First-principles data

K3AgMn2Br8 (space group P-3m1) was studied in HSE06, where its theoretical direct band gap equals 3.70 eV.
Within HSE06, EuRhF6 (space group P-1) is found to have a theoretical direct band gap of 2.28 eV.
Within HSE06, KErP4O12 (space group P21) (remark: 4f levels left out) is found to have a theoretical direct band gap of 7.46 eV.
When V2O5 (Pmmn) is measured, the smallest direct gap is 2.3 eV (powder, diffuse reflectance). When V2O5 (phase not stated) is measured, the optical gap is 2.2 eV (undoped). Within HSE06, vanadia (V2O5) (space group P21/c) is found to have a theoretical direct band gap of 3.61 eV and a theoretical Eg^SOC of 3.59 eV.
MgSn4Te5 (space group R-3m) was studied in HSE06, where its theoretical direct band gap equals 0.37 eV, its theoretical Eg^SOC equals 0.10 eV and its theoretical lowest direct bandgap including spin-orbit interaction equals 0.17 eV.
Within HSE06, NiP3O9 (space group Pbcm) is found to have a theoretical direct band gap of 2.47 eV.
As measured, PbO (P4/nmm) has a smallest direct gap of 2.84 eV (300 K, optical absorption). As measured, PbO (α-PbO litharge, tetragonal, P4/nmm) has a band gap of 1.92 eV. Within HSE06, lead monoxide (PbO) (space group Imm2) is found to have a theoretical direct band gap of 2.27 eV, a theoretical Eg^SOC of 1.77 eV and a theoretical lowest direct bandgap including spin-orbit interaction of 2.24 eV.
CaPbCoF6 (space group P-31c) was studied in HSE06, where its theoretical direct band gap equals 5.19 eV and its theoretical Eg^SOC equals 5.02 eV.
Within r²SCAN, BaNd2Mo4O16 (space group C2/c) (remark: 4f levels left out) is found to have a theoretical direct band gap of 3.78 eV.
Within HSE06, Ba2BiPdO6 (space group C2/m) is found to have a theoretical direct band gap of 1.67 eV.
BaFeCd2H8 (space group P-3m1) was studied in HSE06, where its theoretical direct band gap equals 3.11 eV and its theoretical Eg^SOC equals 3.08 eV.
BaEr2CoO5 (space group Immm) was studied in r2SCAN+U (remark: 4f levels left out), where its theoretical direct band gap equals 2.42 eV.